Computed values

With DFT-PBEsol, we obtain for As incorporated on the Sn sublattice in A15 Nb$_3$Sn (25% As doping) a lattice parameter a of 5.215 Å, an avg. dopant–NN distance (12 neighbors) of 2.844 Å and a ΔV$_{atom}$/V$_{atom}$ of -2.298 %.

With DFT-PBEsol, we obtain for ordered In$_{0.25}$Ga$_{0.25}$Al$_{0.5}$Sb (No. 6) a lattice parameter a of 7.625 Å, a b of 4.424 Å, a cell length c of 7.636 Å, a ρ$_{calc}$ of 4.956 g/cc, a mean NN distance of 2.677 Å and a conventional-cell β of 109.3 deg.

Calculations on Sn incorporated on the As sublattice in ordered InP$_{0.5}$As$_{0.5}$ (No. 115) (12.5% Sn doping) with DFT-PBEsol yield a lattice parameter a of 4.246 Å, a cell length c of 6.026 Å, an avg. dopant–NN distance (4 neighbors) of 2.728 Å and a ΔV$_{atom}$/V$_{atom}$ of 1.444 %.

Calculations on As1 B2 N1 (No. 156) with DFT-PBE yield a lattice parameter a of 3.016 Å, a cell length c of 5.034 Å, a ρ$_{calc}$ of 4.630 g/cc, a mean NN distance of 1.733 Å and an average distance between As and its 4 nearest neighbours of 1.981 Å.

Calculations on ordered KCl$_{0.6}$Br$_{0.4}$ (No. 12) with DFT-PBE yield a lattice parameter a of 15.26 Å, a b of 4.605 Å and a cell length c of 11.29 Å.

Calculations on Al incorporated on the Co sublattice in Co3 Ge1 Pd1 Si3 (No. 146) (16.7% Al doping) with DFT-PBEsol yield a lattice parameter a of 6.452 Å, a cell length c of 8.202 Å, an avg. dopant–NN distance (13 neighbors) of 2.650 Å and a ΔV$_{atom}$/V$_{atom}$ of 4.931 %.

With DFT (r2SCAN), we obtain for ordered GaP$_{0.2}$As$_{0.4}$Sb$_{0.4}$ (No. 160) a lattice parameter a of 4.114 Å, a cell length c of 50.38 Å, a ρ$_{calc}$ of 5.214 g/cc, a mean NN distance of 2.477 Å and a smallest interatomic separation of 2.367 Å.

Calculations on Mo1 Nb1 Se8 W2 (No. 156) with PBE+D3(BJ) yield a lattice parameter a of 3.315 Å and a cell length c of 25.39 Å.

With DFT-PBEsol, we obtain for In incorporated on the Ti sublattice in rutile (TiO$_2$) (+1.2% equibiaxial strain parallel to (001), In doping level 12.5%) a lattice parameter a of 4.649 Å, a cell length c of 2.982 Å, an avg. dopant–NN distance (6 neighbors) of 2.130 Å and a ΔV$_{atom}$/V$_{atom}$ of 2.087 %.

With DFT-PBE, we obtain for Sc substituting for Zr in ZrNbSi2 (Pmc21) (12.5% Sc) a lattice parameter a of 3.760 Å, a b of 5.187 Å, a cell length c of 6.787 Å, an avg. dopant–NN distance (7 neighbors) of 2.717 Å and a ΔV$_{atom}$/V$_{atom}$ of -0.113 %.

With DFT-PBEsol, we obtain for Sb incorporated on the Sn sublattice in Fe2 Sn1 V1 (No. 225) (25% Sb doping) (remark: not the ground state) a lattice parameter a of 5.916 Å, an avg. dopant–NN distance (8 neighbors) of 2.546 Å and a ΔV$_{atom}$/V$_{atom}$ of 0.188 %.

With DFT-PBE, we obtain for L12-ordered PtFe$_3$ a lattice parameter a of 3.735 Å, a ρ$_{calc}$ of 11.55 g/cc, a mean NN distance of 2.641 Å and a smallest interatomic separation of 2.641 Å. As measured, it has a = 3.73 Å (diffraction).

Calculations on ordered Sn$_{0.25}$Ge$_{0.125}$Si$_{0.625}$ (No. 8) with DFT-PBEsol yield a lattice parameter a of 7.028 Å, a b of 4.058 Å and a cell length c of 26.68 Å.

Calculations on Al6 Cu2 Mo2 Ta1 (No. 8) with DFT-PBE yield a lattice parameter a of 9.411 Å, a b of 3.706 Å and a cell length c of 9.730 Å.

Calculations on Si1 Ta2 (No. 140) with DFT (LDA) yield a lattice parameter a of 6.104 Å and a cell length c of 5.024 Å. Measurements on it find a = 6.157 Å (tetragonal).

Calculations on C incorporated on the N sublattice in Ca2 In1 N1 (No. 63) (25% C doping) with DFT-PBE yield a lattice parameter a of 3.545 Å, a b of 20.58 Å, a cell length c of 5.031 Å, an avg. dopant–NN distance (6 neighbors) of 2.520 Å and a ΔV$_{atom}$/V$_{atom}$ of 2.179 %.